First-principles data

[LDA] PbSi₇ (I4̄2m): bulk modulus B = 81 GPa
[SevenNet-l3i5 (machine-learned potential)] Hg₂PCl (R3m): bulk modulus B = 21 GPa
[PET-OMat-S (machine-learned potential)] CdZn₂S₃ (P6₃mc): bulk modulus B = 61 GPa
[PBEsol] ordered SnSe₀.₅Te₀.₅ (P4/mmm), at 1.5 GPa: bulk modulus B = 57 GPa
[PBEsol] zinc-blende CdS (F-43m): bulk modulus B = 62 GPa; vs measured: CdS (P63mc): bulk modulus = 59 GPa
[GFN1-xTB (tight binding)] ordered AlP₀.₅As₀.₅ (R3̄m): bulk modulus B = 88 GPa
[PBEsol] WTeO₆ (P4mm): bulk modulus B = 203 GPa
[rigid-ion Morse (force field)] MgSiO₃ ilmenite: bulk modulus B = 190 GPa; vs measured: bulk modulus = 212 GPa (ilmenite structure, 298 K, adiabatic)
[PBEsol] SnS (Pnma): bulk modulus B = 38 GPa; vs measured: bulk modulus = 38.68 GPa (polycrystal, 97% dense, ultrasonic speeds)
[MACE-MPA-0 (machine-learned potential)] CoCu₂ (C2/m): bulk modulus B = 140 GPa
[SevenNet-0 (machine-learned potential)] SrCa₆Pb (P4/mmm): bulk modulus B = 18 GPa
[PET-MAD-S 1.6 (machine-learned potential)] ordered Cd₀.₅Zn₀.₅S (Pmc2₁): bulk modulus B = 67 GPa
[MACE-MPA-0 (machine-learned potential)] In₂AlP₃ (I4̄m2), on the lattice of In2AlAs3: bulk modulus B = 46 GPa
[rev-vdW-DF2] Ge: bulk modulus B = 60 GPa; vs measured: bulk modulus = 75 GPa (diamond, single crystal, adiabatic)
[PBE] C40 WSi₂: bulk modulus B = 220 GPa; vs measured: WSi2 (I4/mmm): bulk modulus = 222 GPa
[PBE] C15 Laves phase BaRh₂: bulk modulus B = 97 GPa
[SevenNet-0 (machine-learned potential)] BaAlGaO₃Cl₂ (P6̄2c): bulk modulus B = 43 GPa
[PET-MAD-S 1.6+D3(BJ) (machine-learned potential)] YScAlN3 (P3m1): bulk modulus B = 193 GPa
[LDA] GeSi₁₁ (R3): bulk modulus B = 95 GPa
[PBEsol] YNiSb (F4̄3m): bulk modulus B = 101 GPa
[SevenNet-l3i5 (machine-learned potential)] Sc₂GaAlO₆ (R3): bulk modulus B = 176 GPa
[PBEsol] Sn₂CGe (P3m1): bulk modulus B = 74 GPa
[LDA] α-CsSnBr₃: bulk modulus B = 30 GPa
[PET-OMAD-S (machine-learned potential)] LiCuS (F4̄3m): bulk modulus B = 76 GPa
[PET-OMat-S (machine-learned potential)] Sn₂PbSeTe₂ (P2₁/m): bulk modulus B = 39 GPa
[PBEsol] CsCl-type YZn: bulk modulus B = 66 GPa; vs measured: bulk modulus = 62 GPa
[PET-OMat-S (machine-learned potential)] PtFeCo₃Ni₃ (P4mm): bulk modulus B = 187 GPa
[PBE] YSc₂N₃ (P3̄m1): bulk modulus B = 182 GPa
[MACE-MPA-0+D3(BJ) (machine-learned potential)] ordered InP₀.₅As₀.₅ (Ama2): bulk modulus B = 66 GPa
[MACE-MPA-0 (machine-learned potential)] PbSnSTe (Cm): bulk modulus B = 31 GPa
[LDA] Hg₂ZnTe₃ (Imm2): bulk modulus B = 50 GPa
[PET-MAD-S 1.6+D3(BJ) (machine-learned potential)] Bi₂Sb₂S₃Te₃ (Cm): bulk modulus B = 29 GPa